First-principles data

With r2SCAN+U+rVV10, we obtain for Na3Ag2V3F22 in P-1 an energy of formation of -2.6 eV per atom. With r2SCAN+U, we obtain for LiMn3O6 in Pnnm an energy of formation of -2.0 eV per atom. Calculations on As1 Rh3 Sb2 Ti3 in Imm2, orthorhombic with r2SCAN meta-GGA yield an energy of formation of -0.9 eV per atom. Calculations on Ni4 Pd1 Pt1 in C2/m, monoclinic with r2SCAN meta-GGA yield an energy of formation of 0.0 eV per atom. With r2SCAN meta-GGA, we obtain for Ba2 Lu1 O6 Pa1 in Fm-3m, cubic an energy of formation of -3.6 eV per atom. Calculations on F3 Ga1 K1 in P-3m1, trigonal with r2SCAN+rVV10 yield an energy of formation of -2.8 eV per atom. With r2SCAN meta-GGA, we obtain for C2 N3 Ti4 U1 in R-3m, rhombohedral an energy of formation of -1.5 eV per atom. With LAK, we obtain for Na4 P2 Sr1 in R-3m, rhombohedral an energy of formation of -0.6 eV per atom. With r2SCAN+U, we obtain for KMnCl3 in R-3c an energy of formation of -1.9 eV per atom. Experiment gives KMnCl3 (phase not stated) a formation enthalpy of -223.4 kcal/mol (298 K, solution calorimetry). With GGA-PBE, we obtain for spinel NiFeAlO4 in Imma, orthorhombic an energy of formation of -1.7 eV per atom. With GGA-PBE, we obtain for ThIr in Pnma an energy of formation of -1.0 eV per atom. With r2SCAN meta-GGA, we obtain for Al1 Ca1 F6 Li1 in P-31c, trigonal an energy of formation of -3.9 eV per atom. Calculations on As1 Nb2 Te2 in P-3m1, trigonal with r2SCAN+D4 yield an energy of formation of -0.6 eV per atom. Calculations on Cl2 O11 W4 in P6mm, hexagonal with r2SCAN meta-GGA yield an energy of formation of -2.1 eV per atom. With r2SCAN+rVV10, we obtain for RaSr2I6 in P-31m an energy of formation of -1.9 eV per atom. With GGA-PBE, we obtain for Ag1 Li3 Sr5 in I4mm, tetragonal an energy of formation of 0.0 eV per atom. With r2SCANh, we obtain for Br1 O2 Pb1 Sb1 in Cmcm, orthorhombic an energy of formation of -1.3 eV per atom. Calculations on Co1 H1 in P63/mmc, hexagonal with r2SCAN meta-GGA yield an energy of formation of 0.1 eV per atom. Calculations on Au2 Sc1 in I4/mmm, tetragonal with GGA-PBE yield an energy of formation of -0.8 eV per atom. Experiment gives it a formation enthalpy of -250.2 kJ/mol, or -0.8644 eV/atom (high-temperature direct synthesis calorimetry). With r2SCAN+rVV10, we obtain for Rb2 S3 Si1 in C2/m, monoclinic an energy of formation of -1.3 eV per atom. With r2SCAN meta-GGA, we obtain for Cu1 S4 V2 in Fd-3m, cubic an energy of formation of -1.0 eV per atom. With r2SCAN+rVV10, we obtain for Br3 Cs1 Yb1 in Pnma, orthorhombic an energy of formation of -2.2 eV per atom. Calculations on Ba1 F6 Ge1 in R-3m, rhombohedral with r2SCAN meta-GGA yield an energy of formation of -3.4 eV per atom. Calculations on C2 Cd1 N2 in P-3m1, trigonal with r2SCAN meta-GGA yield an energy of formation of 0.7 eV per atom. Experimentally, C2 Cd1 N2 (Pn-3m) has a formation enthalpy of 162.3 kJ/mol (single crystal, 298 K). With r2SCAN meta-GGA, we obtain for Cu1 Fe6 Ga1 in Fm-3m, cubic an energy of formation of 0.0 eV per atom. With r2SCAN meta-GGA, we obtain for MnFeIrO6 in P-31c an energy of formation of -1.3 eV per atom. With GGA-PBE, we obtain for Li2 O3 Pb1 in C2/m, monoclinic an energy of formation of -1.4 eV per atom. Calculations on Au1 Ge1 Na1 Sr1 in Ama2, orthorhombic with GGA-PBE yield an energy of formation of -0.5 eV per atom. Calculations on Li1 S3 Ta1 in Pnma, orthorhombic (NSP calculation) with r2SCAN meta-GGA yield an energy of formation of -1.2 eV per atom. With r2SCAN meta-GGA, we obtain for sinoite (Si2ON2) an energy of formation of -1.8 eV per atom. In experiments on it, the formation enthalpy is -888 kJ/mol, or -1.84 eV/atom (powder, 298.15 K, Knudsen-cell mass spectrometry). With GGA-PBE, we obtain for As in I4/mmm, tetragonal an energy of formation of 0.1 eV per atom. In the lab, As (yellow) shows a formation enthalpy of 14.6 kJ/mol, or 0.151 eV/atom (298 K). Calculations on I2 Pt1 in I41/a, tetragonal with r2SCAN+rVV10 yield an energy of formation of -0.1 eV per atom. Measurements on I2 Pt1 (phase not stated) find a formation enthalpy of -16.7 kJ/mol (298 K).